Calculated properties

AgMnO₂ (C2/m, no. 12), (100) plane strained biaxially by -1% / DFT-HSE06 (remark: not the ground state) / volume: 12.6 Å³/atom
Ta₃Ru (Fm-3m, no. 225) / DFT-r2SCAN / volume: 16.6 Å³/atom
Ca3Ag2Ge (P4/mmm) / DFT-r2SCAN / volume: 24.5 Å³/atom
BaSbAs (Amm2, no. 38) / PET-MAD-S 1.6 (machine-learned potential) / volume: 32.5 Å³/atom
LiCaBr₃ (R3c, no. 161) / DFT-HSE06 / volume: 28.3 Å³/atom
PbNbO3 (Pm-3m) / DFT (LDA) / volume: 13.0 Å³/atom
V3B2 (P4/mbm) / MS1 / volume: 9.8 Å³/atom; vs measured: volume = 10.02 Å³/atom (diffraction)
CsRbOsO₂F₄ (Cm, no. 8), (001) plane strained biaxially by -1.5% / SOGGA11 / volume: 24.1 Å³/atom
K2YBiS4 (P2/m), +2.25% uniaxial strain along [100] / r2SCAN+D3(BJ) / volume: 26.3 Å³/atom
Ti₄TaWAl₆ (C2/m, no. 12) / TM / volume: 15.7 Å³/atom
Mg₂Cd₂STe₃ (Cm, no. 8), pressure: 1.5 GPa / TM / volume: 29.9 Å³/atom
Li2Ga2SeS3 (C2) / SevenNet-l3i5+D3(BJ) (machine-learned potential) / volume: 20.2 Å³/atom